DFT results

With r2SCAN, we obtain for Sb substituting for Sn in a sheet of TiSnSe4 (with 25% antimony) a density of states within about 0.4 eV of the Fermi energy of 0.202 states/eV per atom.
With HSE06, we obtain for CsRb3IrCuC4(11-20) surface (P3m1, trigonal) (10.9 Å slab) a theoretical smallest direct gap of 0.987 eV.
With r2SCAN+D3(BJ), we obtain for Cu2InScO4(11-20) surface (P-3m1, trigonal) (4.9 Å slab) a specific surface energy of 1.4 J/m2.
Calculations on Al substituting for Si in Mg2GeSiN4 (P2_1, monoclinic) (on 1 of 4 sublattice sites) with PBEsol yield a substitution energy of 2.3 eV.
Calculations on TaB2 (Cmmm, orthorhombic) with PET-OMAD-S (machine-learned potential) yield a V/N of 9 Å³ per atom. When TaB2 (P6/mmm) is measured, the volume is 8.90 Å³/atom (diffraction).
With PBE, we obtain for NaLaO2(11-20) surface (R-3m, rhombohedral) (7.2 Å slab) (remark: doubtful: it includes the strain energy of another functional's geometry) a specific surface energy of 0.9 J/m2.
With LDA, we obtain for zincblende InSb(110) surface (6.9 Å slab) a conduction band minimum below the vacuum level of 4.7 eV. Experiment gives the (110) surface of InSb (F-43m) an electron affinity of 4.59 eV (single crystal, (110) face, photoelectric threshold minus gap).
Calculations on a film, in (11-20) orientation, of GaAlP2 (~8 Å thick ({110} of the parent cubic lattice), outermost P replaced by As) with vdW-DF yield an ionisation energy of 5.3 eV.
With PBE, we obtain for a neutral Zn-site vacancy (next to 3 S and 1 Se) in Zn2SSe (R3m, rhombohedral) (28-atom simulation cell) (remark: doubtful: the moment doesn't fit the electron count, so bands are partly filled on this k-mesh) a total spin moment per cell of 0.521 μB and a highest spin moment of any atom of 0.076 μB.
Calculations on Mg2CdZnO4(11-20) surface (P3m1, trigonal) (8.2 Å slab) with PBE0@PBE yield a conduction band minimum below the vacuum level of 3.3 eV.
With PBEsol, we obtain for NbNi2In (P4/mmm, tetragonal) a unit cell dimension a of 3.133 Å, a lattice parameter c of 6.022 Å, a mass density of 9.131 g/cm3, an average nearest-neighbor distance of 2.629 Å and a smallest interatomic separation of 2.576 Å.
Calculations on Cu substituting for Cd in Sc2CdS4 (I4_1/amd, tetragonal) (on 1 of 4 sublattice sites) with LDA yield a theoretical widest DOS gap near the Fermi level E_F of 0.528 eV and a theoretical occupied-unoccupied gap of 0.000 eV. As measured, undoped Sc2CdS4 (spinel, Fd-3m) has a band gap of 2.3 eV.